Computed values

BaSr2La4O9 [R3]; HSE; theoretical band gap E_g: 4.59 eV
antiperovskite Ba3SnO [Pm-3m]; MS0; volume per atom: 32.7 Å³ per atom [experiment: volume = 32.34 Å³/atom (diffraction)]
Pt5AuIn2 [I4/mmm]; OFR2 (remark: doubtful: the average over energy may be far from the value at the Fermi level itself, and can even change the other way); DOS near E_F (about ±0.2 eV): 0.550 states/eV per atom
In2Al2PBi3 [#160]; GGA-PBEsol (remark: without LO-TO splitting); top zone-centre optical mode: 397 cm-1
RbBa2TaO5 [Immm], +1.6% biaxial strain in the (010) plane; r²SCAN; lattice parameter a: 4.125 Å; b: 6.452 Å; c-axis lattice parameter: 12.27 Å; ρ: 6.316 g cm⁻³; average nearest-neighbor distance: 2.290 Å; minimum first-shell distance around Ba: 2.684 Å
NaCl-type scandium monosulfide; optB86b-vdW; volume per atom: 17.4 Å³ per atom [experiment: volume = 17.23 Å³/atom (diffraction)]
Y2AgAuTe [#38]; r²SCAN; DOS near E_F (about ±0.4 eV): 0.806 states/eV per atom; highest Γ-point phonon frequency of the simulation cell: 204.1 cm-1; Y2Ag2Te–Y2Au2Te mixing energy (P-6m2 endmembers as reference): -3.823 meV/atom
InAl2PAs2 [P3m1]; r²SCAN; lattice parameter a: 4.060 Å; c-axis lattice parameter: 9.988 Å; ρ: 4.072 g cm⁻³; average nearest-neighbor distance: 2.444 Å
NaLuRuH6 [#216], [110], [001] shear strain component = +6.75%; GGA-PBEsol; softest optical mode frequency at q = 0 (negative if unstable): 126.6 cm-1; mean high-frequency relative permittivity: 5.642; orientationally averaged refractive index in the long-wavelength limit: 2.375
Sr3Be3Sb2AsH3 [#146]; GGA-PBEsol; direction-averaged hole mass m_h (harmonic mean): 0.786 mₑ; G_VRH: 45.18 GPa; VRH Young's modulus: 106.9 GPa; highest Γ-point phonon frequency of the simulation cell: 1445 cm-1; SrBeAsH–SrBeSbH mixing energy (P3m1 endmembers as reference): 6.386 meV/atom; VRH Poisson's ratio: 0.183
BaRhSi2 [R-3m]; r²SCAN; resistivity–mean free path product in the basal plane: 11.22 10⁻¹⁶ Ω m²; ρλ along the c-axis: 23.14 10⁻¹⁶ Ω m²
Al2In2P3As [#156]; r²SCAN; volume per atom: 23.7 Å³ per atom
Ba2CdIn2O6 [#12]; PBEsol+D3(BJ); direction-averaged hole mass m_h (harmonic mean): 1.538 mₑ
CoNiCd2 [#123]; PET-OMat-S (machine-learned potential); C44: 70.63 GPa; VRH Poisson's ratio: 0.352; speed of sound (longitudinal, polycrystalline): 4.046 km s⁻¹; shear sound speed (polycrystalline): 1.935 km s⁻¹; Θ_D (elastic): 260.8 K
cubic Laves phase NbCr2, -2.4% [110] uniaxial strain; HSE (remark: without LO-TO splitting); top zone-centre optical mode: 420 cm-1
MnZn3N [#123]; HSE (remark: doubtful); highest Γ-point phonon frequency of the simulation cell: 550.3 cm-1
InAl5As3Bi3 [#156], cell parameters taken from InAl5As3Sb3; GGA-PBEsol (remark: without LO-TO splitting); top zone-centre optical mode: 370 cm-1
ordered SnSe0.2Te0.8 [#12]; GGA-PBEsol; G_VRH: 30.51 GPa; VRH Young's modulus: 75.70 GPa; highest Γ-point phonon frequency of the simulation cell: 121.7 cm-1; VRH Poisson's ratio: 0.240; speed of sound (longitudinal, polycrystalline): 3.697 km s⁻¹; shear sound speed (polycrystalline): 2.161 km s⁻¹
ZnCd2SSe2 [P3m1]; HSE (remark: doubtful: it includes the strain energy of another functional's geometry); formation enthalpy: -0.57 eV atom⁻¹
HfPtS2Se2 [#12]; r²SCAN; conduction-band effective mass: 0.28 mₑ
aluminum niobate (AlNbO4) [#216]; r²SCAN-L (remark: doubtful); direction-averaged hole mass m_h (harmonic mean): 2.376 mₑ
Hf2CdC [#160]; RPA@r²SCAN; formation enthalpy: -0.57 eV atom⁻¹
Mg2SnSiN4 [#121], 20 GPa; r²SCAN; softest optical mode frequency at q = 0 (negative if unstable): 206.2 cm-1; Tr(κ_L)/3 at 300 K: 62.92 W/mK; phonon thermal conductivity perpendicular to the c-axis at 300 K: 68.48 W/mK; lattice thermal conductivity in the c direction at 300 K: 51.79 W/mK; isotopically pure lattice thermal conductivity κ_pure at 300 K, averaged over x, y and z: 71.55 W/mK
Cd5S3SeTe [#160]; r²SCANh+SOC; theoretical minimum direct band gap: 0.458 eV